First-principles data

KLaTi₂O₆ (Amm2) / r2SCAN+rVV10 (remark: doubtful) / hole effective mass m_h* harmonically averaged over directions: 1.253 m0
Pb₂ZrTiO₆ (Amm2) / vdW-DF-C09 / hole effective mass m_h* harmonically averaged over directions: 0.548 m0
Ge₂SSe (P2₁/c) / LDA / hole effective mass m_h* harmonically averaged over directions: 0.368 m0 / largest normal-mode wavenumber at the simulation cell's Brillouin-zone center: 286.7 cm^-1 / ΔE vs. Pm order: -0.822 meV/atom
Ba₂ZrTiO₆ (P4/mmm) / PBE (remark: doubtful) / hole effective mass m_h* harmonically averaged over directions: 1.347 m0
Ta₂O₅ (Cmmm), biaxial ε_∥ = +1.2%, (010) plane / PBEsol / hole effective mass m_h* harmonically averaged over directions: 2.232 m0 / energy difference ΔE with respect to the unstrained lattice: 6.081 meV/atom / average in-plane stress (σ_xx + σ_yy)/2 (tensile > 0): 6.054 GPa
HfSeO₅ (Pnma) / r2SCAN (remark: doubtful) / hole effective mass m_h* harmonically averaged over directions: 1.737 m0
Mg6SnZnSe8 (C2/m), -3% biaxial strain in the (001) plane / PBE (remark: doubtful: the gap is so narrow that the bands may be inverted) / hole effective mass m_h* harmonically averaged over directions: 0.534 m0
Mg₃Y₂P₄ (P4̄3m), using the Mg₃Y₂As₄ cell parameters / PBE / hole effective mass m_h* harmonically averaged over directions: 0.605 m0
Sb₂SeTe₂, nanosheet, uniaxial ε = -0.75% along the shortest lattice translation / r2SCAN / hole effective mass m_h* harmonically averaged over directions: 0.283 m0 / energy difference ΔE with respect to the unstrained lattice: 0.339 meV/atom / 2D uniaxial stress σ (positive in tension): -0.465 N/m
HfSiO₄ (P4̄2₁m), at 10 GPa / GLLB-SC / hole effective mass m_h* harmonically averaged over directions: 2.146 m0
Cd₄SeTe₃ (Pmm2), biaxial ε_∥ = -3%, (100) plane / r2SCAN+rVV10 / hole effective mass m_h* harmonically averaged over directions: 0.223 m0
Ba₂SrSi₆N₂O₁₂ (P3), at 6 GPa / r2SCAN / hole effective mass m_h* harmonically averaged over directions: 2.029 m0
FeAsS (P2₁/c) / rSCAN (remark: doubtful) / hole effective mass m_h* harmonically averaged over directions: 1.429 m0
Mo2SeTe3 (P3m1), -2.25% biaxial strain in the (0001) plane / PBE+D3(BJ) / hole effective mass m_h* harmonically averaged over directions: 0.655 m0 / average in-plane stress (σ_xx + σ_yy)/2 (tensile > 0): -4.235 GPa
GaAl₇N₈ (P3m1) / PBE / hole effective mass m_h* harmonically averaged over directions: 0.798 m0
cubic RbCdF₃, [001]–[110] shear strain: +0.75% / PBEsol (remark: doubtful) / hole effective mass m_h* harmonically averaged over directions: 1.017 m0
NiPS₃ (C2/m), +1% biaxial strain in (001), no Poisson relaxation / r2SCAN+rVV10 / hole effective mass m_h* harmonically averaged over directions: 1.036 m0 / largest local magnetic moment (spin contribution): 1.369 μB / energy difference ΔE with respect to the unstrained lattice: 1.989 meV/atom / average in-plane stress (σ_xx + σ_yy)/2 (tensile > 0): 1.871 GPa; vs observed: unstrained NiPS3 (C2/m): ordered moment 1.05 μB (for Ni, by neutron diffraction)
Zn₅Ge₃O₈ (Cm), at 1 GPa / GLLB-SC (remark: doubtful) / hole effective mass m_h* harmonically averaged over directions: 2.240 m0
SnSiO₄ (Cmmm), at 3 GPa / LDA / hole effective mass m_h* harmonically averaged over directions: 1.302 m0
α-quartz SiO₂ / PBE (remark: doubtful) / hole effective mass m_h* harmonically averaged over directions: 3.443 m0
HfSnS₂Se₂ (P3m1) / GLLB-SC / hole effective mass m_h* harmonically averaged over directions: 0.420 m0
GeSi₂ (Cm), uniaxial [010] strain of +1.6% / PBEsol (remark: doubtful: the gap is so narrow that the bands may be inverted) / hole effective mass m_h* harmonically averaged over directions: 0.236 m0
rock salt CsF / rVV10 / hole effective mass m_h* harmonically averaged over directions: 1.847 m0
SrAg₄BaO₄ (C2) / PBE / hole effective mass m_h* harmonically averaged over directions: 0.759 m0